Simulation summary

1. Mg2SrP2 (No. 164), (11-20) surface, thickness t = 10.7 Å: HSE12s theoretical smallest direct gap 2.082 eV
2. MoSi7C8 (No. 119), Sb substitutional on Si (Sb_Si) (site 1 of 2), substituted fraction x = 1/14: TM density of states within about 0.4 eV of the Fermi level 0.214 states/eV per atom, spin polarisation near the Fermi level -2.59 %, net spin moment of the cell 3.876 μB, largest spin moment on one atom 1.403 μB
3. V5Se3S (No. 8): MACE-MPA-0 (machine-learned potential) highest zone-centre vibration of the computed cell 264.2 cm⁻¹, energy of mixing from V5Se4 and V5S4 in the I4/m structure 7.528 meV/atom
4. Ta2Nb, (10-10) film, about 12 Å thick ({211} on the underlying cubic axes), with Zr for the outermost Ta: SCAN+rVV10 work function 3.35 eV
5. Ca3AsP2 (P-62m), Si substituting for As, 1 in 6: B3PW91 (remark: doubtful) theoretical widest gap near the Fermi level 0.477 eV, theoretical gap between filled and empty levels 0.477 eV, net spin moment of the cell 1 μB
6. LiNbO3-type zinc metatitanate (No. 161), W substitutional on Zn (W_Zn), substituted fraction x = 1/8: r2SCAN meta-GGA net spin moment of the cell 2 μB
7. MnHf3Sc3TeSe (No. 174): SCAN+rVV10 theoretical band gap 0.00 eV
8. Al8Cu2Co (No. 12), (001) surface, thickness t = 9.9 Å: HSEsol theoretical band gap 0.00 eV
9. LiLa2ReO6 (P21/c): r2SCAN meta-GGA lattice constant a 5.605 Å, lattice constant b 5.715 Å, lattice constant c 9.551 Å; vs observed: a = 5.583, b = 5.676 Å (295 K, powder diffraction, on the paper's own axes)
10. Al2In3PSb4 (No. 160), Ge substitutional on Sb (Ge_Sb) (site 2 of 4), substituted fraction x = 1/16: r2SCAN meta-GGA theoretical gap between filled and empty levels 0.000 eV
11. Sr2FeNbO6 (strontium iron niobate) (No. 225), Cd substitutional on Fe (Cd_Fe), substituted fraction x = 1/4: optPBE-vdW density of states within about 0.4 eV of the Fermi level 0.204 states/eV per atom, spin polarisation near the Fermi level 16.89 %, net spin moment of the cell 13.8 μB, largest spin moment on one atom 3.711 μB
12. Hf3Zr3CN3 (Cm), V substituting for Hf (next to 3 N), 1 in 9: HSE06 hybrid DFT density of states within about 0.4 eV of the Fermi level 0.321 states/eV per atom